Calculated properties

EAM (force field) predicts that W2CoAg intermetallic (Pmm2) (at 4 gigapascals) has a volume per atom of 15.6 Å³/atom.
As measured, unstrained ZnO (P63mc) has a volume of 11.90 Å³/atom (298 K, diffraction). rigid-ion Morse (force field) predicts that rock-salt ZnO (Fm-3m) (+0.75% uniaxial strain along [001]) has a volume per atom of 9.1 Å³/atom.